First-principles data

Within MACE-MPA-0 (machine-learned potential), rock-salt lanthanum nitride (space group Fm-3m, no. 225) is found to have a volume per atom of 18.6 A^3/atom. In the lab, it shows a volume of 18.30 Å³/atom (diffraction).
monoclinic Ca₂AgBiS₄ (space group P2/m, no. 10) was studied in optPBE-vdW (remark: doubtful), where its electron effective mass equals 0.34 m₀.
Within optB88-vdW, orthorhombic La₂Te₃ (lanthanum(III) telluride) (space group Fddd, no. 70) (remark: doubtful: it includes the strain energy of another functional's geometry) is found to have a heat of formation of -1.55 eV/atom. In experiments on La2Te3 (I-43d), the formation enthalpy is -724 kJ/mol (298 K).
Within r2SCAN meta-GGA, Ti₂AlC MAX phase (space group P6₃/mmc, no. 194) (+2% [0001] uniaxial strain, lateral dimensions fixed) is found to have an electronic DOS in a window of about ±0.2 eV centered on the Fermi energy of 0.332 states/eV per atom, an E_strained − E_unstrained of 4.934 meV atom⁻¹ and a uniaxial stress σ (positive in tension) of 5.575 GPa.
FeCo4Pd8 (space group C2/m) (at 8 GPa) was studied in DFT (PBEsol) (remark: doubtful: the average over energy may be far from the value at the Fermi level itself, and can even change the other way), where its electronic DOS in a window of about ±0.4 eV centered on the Fermi energy equals 1.031 states/eV per atom.
tetragonal Pd₅PbGe (space group P4/mmm, no. 123) was studied in DFT-LDA, where its electronic DOS in a window of about ±0.2 eV centered on the Fermi energy equals 0.136 states/eV per atom.
Within DFT-LDA, AgCd2GaS4 (space group I-42m) is found to have a calculated minimum vertical band gap of 0.745 eV. In the lab, AgCd2GaS4 (Pmn21) shows a band gap of 2.28 eV (single crystal, 297 K, optical absorption edge).
Within OFR2, orthorhombic Al₅N₃PAs (space group Imm2, no. 44) ((010)-plane biaxial strain: -1%) is found to have an electronic DOS in a window of about ±0.2 eV centered on the Fermi energy of 0.027 states/eV per atom.
tetragonal WSbBi (space group I4/mmm, no. 139) was studied in rev-vdW-DF2, where its volume per atom equals 25.5 A^3/atom.
cubic BaAlBr₆ (space group Fm-3m, no. 225) was studied in MACE-MPA-0 (machine-learned potential), where its lowest zone-center optical phonon frequency (negative if imaginary) equals 32.08 cm⁻¹.
gamma-indium monoselenide was studied in evGW0@r²SCAN, where its calculated bandgap equals 1.43 eV. As measured, InSe (R3m) has a band gap of 1.25 eV (γ, single crystal, 298 K, PL peak energy, exfoliated multilayer flake about 20 nm thick, photoluminescence).
FePd8 (space group I4/mmm) was studied in SevenNet-0 (machine-learned potential) (remark: without LO-TO splitting), where its highest phonon wavenumber at q = 0 (without LO–TO splitting) equals 176 cm⁻¹.
2H-BaNiO3 (space group P63/mmc) was studied in DFT (PBEsol), where its mh* (harmonic average over directions) equals 2.002 m₀.
Within BEEF-vdW, orthorhombic Au₂Ag₆P (space group Immm, no. 71) is found to have a heat of formation of 0.07 eV/atom.
HgTe (space group P63/mmc) was studied in HSE06 hybrid DFT (remark: doubtful: it relaxed to a cell whose proportions differ from the given one's by over 8%), where its volume per atom equals 36.6 A^3/atom. Measurements on HgTe (F-43m) find a volume of 34.01 Å³/atom (diffraction).
rhombohedral Sc₂Te₃ (scandium(III) telluride) (space group R-3c, no. 167) was studied in r2SCAN meta-GGA, where its density ρ equals 5.128 g/cm^3, its ⟨dNN⟩ equals 2.914 Å, its a-axis length equals 7.278 Å, its c-axis lattice parameter equals 20.02 Å and its mean distance between the scandium site and the 6 closest atoms equals 2.929 Å. Measurements on Sc2Te3 (hexagonal) find a density of 5.29 g/cm³ (298 K).